Computed values

We ran r2SCAN meta-GGA on a Hf₂Ru₃Sb₂(01-12) slab [R3m, #160] (terminated by half a plane of Ru over 2 Sb) and found that its workfunction is 4.5 eV.
When a vacancy on the O sublattice in Ca₂SnO₄ [Pbam, #55] (site 4g at 0.23 0.05 0) is calculated with HSE06 hybrid DFT (remark: further charges may be stable), the (2+/+) double donor level above the valence band is 2.98 eV, the (2+/+) double donor level below the conduction band is 1.55 eV, the (+/0) donor level above the valence band is 3.17 eV and the (+/0) donor level below the conduction band is 1.37 eV.
When an IrIn₃(011) slab [Pnma, #62] (terminated by In over In and Ir) is calculated with r2SCAN meta-GGA, the In surface-atom displacement along the outward normal, referenced to the slab center is 0.00 angstrom.
When a HfZr₃N₄(10-11) slab [R-3m, #166] (terminated by half a plane of N over Zr, N and Hf) is calculated with r2SCAN meta-GGA, the workfunction is 4.0 eV.
Experiment gives MoTe2 (P21/m) a formation enthalpy of -84 kJ/mol, or -0.2902 eV/atom (powder, 298.15 K, quoted from O'Hare and Hope). We ran r2SCAN+rVV10 on 3R-MoTe₂ and found that its ΔEf is -0.3 eV atom⁻¹.
When Ga on Al's site in Ga3Al2P3S3 [Pmm2] is calculated with r2SCAN with HSE06 band edges, the free-to-bound emission linewidth at 300 K (electron capture in charge state +1) is 0.44 eV.
We ran r2SCAN with HSE06 band edges on BeO [P4₂/mnm, #136] (remark: only lower bounds) and found that its p-type Fermi-level pinning energy relative to the valence band maximum is 0.58 eV and its n-type doping limit (E_CBM − EF) is 2.07 eV.
We ran r2SCAN meta-GGA on the (010) surface of MgBeO2 [Pna21] (ending in O over MgBe, from the bulk band edges) and found that its ionization potential is 6.4 eV.
When In-site Mg in CuPt-ordered In₂AsP (site 3a at 0 0 0.5, in the growth that favours it most) is calculated with r2SCAN+rVV10 with HSE06 band edges, the formation energy with the Fermi level at midgap is 0.53 eV.
We ran r2SCAN meta-GGA on the C–Mo antisite pair in orthorhombic Mo₂C (charge: 0) (remark: ends as another defect, in which an exchanged atom lies far from the site that it was given) and found that its ΔE for site exchange of a nearby atom pair is 9.50 eV.
When a Sr-on-Sc antisite in SrSc₂F₈ [C2/m, #12] is calculated with r2SCAN with HSE06 band edges (remark: further charges may be stable), the (0/-) acceptor level above the valence band is 2.21 eV and the (0/-) acceptor level below the conduction band is 5.90 eV.
We ran r2SCAN with HSE06 band edges on S-site F in CuAlGeS₄ [I-4, #82] and found that its (+/0) donor level above the valence band is 1.18 eV, its (+/0) donor level below the conduction band is 1.80 eV, its (0/-) acceptor level above the valence band is 1.56 eV and its (0/-) acceptor level below the conduction band is 1.41 eV.
We ran PBE0 on O-site N next to a F interstitial in InGaZnO₄ [P2/m, #10] (an ordered alloy) (remark: N_O–F_i(+2) can rearrange into a lower defect; N_O–F_i can rearrange into a lower defect; the host may rearrange around N_O(+3); N_O(+3) may not be converged; F_i can rearrange into a lower defect) and found that its association energy (positive if bound) for N(O)••• + Fᵢ′ ⇌ (N(O)–Fᵢ)•• is 1.38 eV.
When a neutral Te vacancy in Y3NTe3 [P21/c] (site 4e at 0.01 0.23 0.69, Te-rich) is calculated with r2SCAN+rVV10, the ΔEf without atomic relaxation is 4.17 eV and the variation of the total magnetic moment is 0.0 Bohr magnetons.
When interstitial H in Sr3BiN [Pm-3m] is calculated with DD-RSH-CAM, the (+/0) donor level above the valence band is 0.96 eV and the (+/0) donor level below the conduction band is 0.00 eV.
When the (100) surface of CdZn3S4 [P-43m] (ending in half a plane of Zn over 2 S, from the bulk band edges) is calculated with r2SCAN meta-GGA, the ionization potential is 5.9 eV.
We ran r2SCAN with HSE06 band edges on O-site N in SrAu₂O₄ [I4₁/a, #88] and found that its zero-phonon line energy E_ZPL for capture of a hole by the defect with charge -1 is 2.56 eV, its dFC (hole capture, initial charge state -1) is 0.30 eV, its mean phonon energy Eph for capture of a hole by the -1 charge state is 51 meV, its lower bound to the Huang-Rhys S factor for hole capture at a centre in charge state -1 is 5.8, its classical hole capture barrier (q = -1) is 4.33 eV and its emission peak energy for radiative hole capture in charge state -1 is 2.26 eV.
We ran r2SCAN with HSE06 band edges on As on B's site in cristobalite-type BAsO4 [I-4] (in the growth that favours it most) (remark: further charges may be stable) and found that its formation energy with the Fermi level at midgap is 2.10 eV.
We ran DD-RSH-CAM on O-site N in double perovskite Ba₂CaTeO₆ and found that its (+/0) donor level above the valence band is 2.53 eV, its (+/0) donor level below the conduction band is 4.36 eV, its (0/-) acceptor level above the valence band is 3.60 eV and its (0/-) acceptor level below the conduction band is 3.29 eV.
When a vacancy on the O sublattice in LaAlO₃ [Cmcm, #63] (site 8f at 0 0.31 0.09, in the growth that favours it most) is calculated with r2SCAN with HSE06 band edges, the ΔEf(q = +2) with the Fermi energy at the VBM is -5.51 eV, the ΔEf(q = +1) with the Fermi energy at the VBM is -2.83 eV, the ΔEf(q = 0) with the Fermi energy at the VBM is 0.98 eV, the ΔEf(q = -1) with the Fermi energy at the VBM is 6.67 eV and the ΔEf(q = -2) with the Fermi energy at the VBM is 12.70 eV.
We ran r2SCAN+rVV10 on electron self-trapping in Ge₄Se₃S [P-1, #2] (remark: no self-trapped carrier was found) and found that its stabilisation energy of the self-trapped state is 0.00 eV.
When Te-site I in Ba₂Ge₂Te₅ [Pna2₁, #33] (site 4a at 0.08 0.7 0.55, in the growth that favours it most) is calculated with r2SCAN+rVV10 with HSE06 band edges, the formation energy with the Fermi level at midgap is 0.48 eV.
When the (010) surface of beta-Ni2As2O7 [C2/m] (ending in Ni over 2 O) is calculated with r2SCAN+U, the occupied surface-state energy referenced to the valence band top is 0.50 eV and the mean in-plane tensile surface stress is 0.6 N/m.
When a Ca₁₃Rh₂(10-3) slab [P-1, #2] (terminated by Ca₁₃Rh₂ over Ca₁₃Rh₂) is calculated with r2SCAN meta-GGA, the Rh surface-atom displacement along the outward normal, referenced to the slab center is -0.23 angstrom.
We ran r2SCAN meta-GGA on a Cu₂ZnSiTe₂Se₂(010) slab [Fmm2, #42] (terminated by half a plane of Cu₂Te₂ over ZnSiSe₂, from the bulk band edges) and found that its E_vac − E_CBM is 4.6 eV.
When an AsSe₂(110) slab [C2/m, #12] (terminated by As over Se, from the bulk band edges) is calculated with r2SCAN+rVV10, the E_vac − E_CBM is 4.5 eV.
When a statistically disordered mixed crystal of Ca₃GeO₀.₅N₀.₅ [Pm-3m, #221] is calculated with r2SCAN meta-GGA, the cell volume per atom is 21 Å^3/atom.
When a Se-on-In antisite in In₂GeSe [I-42d, #122] (in the growth that favours it most) is calculated with r2SCAN+rVV10 with HSE06 band edges, the ΔEf(q = +3) with the Fermi energy at the VBM is 3.13 eV, the ΔEf(q = +2) with the Fermi energy at the VBM is 2.69 eV, the ΔEf(q = +1) with the Fermi energy at the VBM is 2.42 eV, the ΔEf(q = 0) with the Fermi energy at the VBM is 2.46 eV and the ΔEf(q = -1) with the Fermi energy at the VBM is 2.94 eV.
When Si-site Cd in beta-Si₃N₄ is calculated with HSE06 hybrid DFT (remark: further charges may be stable), the zero-phonon transition energy for electron capture by the q = -1 defect is 4.29 eV, the lattice relaxation energy for electron capture by the -1 charge state is 0.90 eV, the avg. phonon energy (e⁻ capture at q = -1) is 94 meV, the lower bound on the Huang–Rhys factor S for electron capture in charge state -1 is 9.5, the classical barrier for electron capture by multiphonon emission at a center of charge -1 is 3.22 eV and the luminescence band maximum for radiative capture of an electron by the defect with charge -1 is 3.40 eV.
We ran r2SCAN with HSE06 band edges on O-site N in Ba₄Ti₃O₁₀ [Fmm2, #42] (site 8d at 0.24 0 0.27) and found that its N_unpaired (q = +1) is 2, its N_unpaired (q = 0) is 1 and its N_unpaired (q = -1) is 0.00.
When Si-site As in BeSiP₂ [I-42d, #122] is calculated with r2SCAN with HSE06 band edges, the N_unpaired (q = +1) is 0.00 and the N_unpaired (q = 0) is 1.
When interstitial Sn (Snᵢ) diffusion in GaSb (doubly positive) is calculated with RPA+ on r2SCAN's orbitals (remark: r2SCAN's gap at that k-point is only 0.37 eV in one structure, and the RPA is unsure at small gaps), the migration energy Em for 3D transport is 1.38 eV.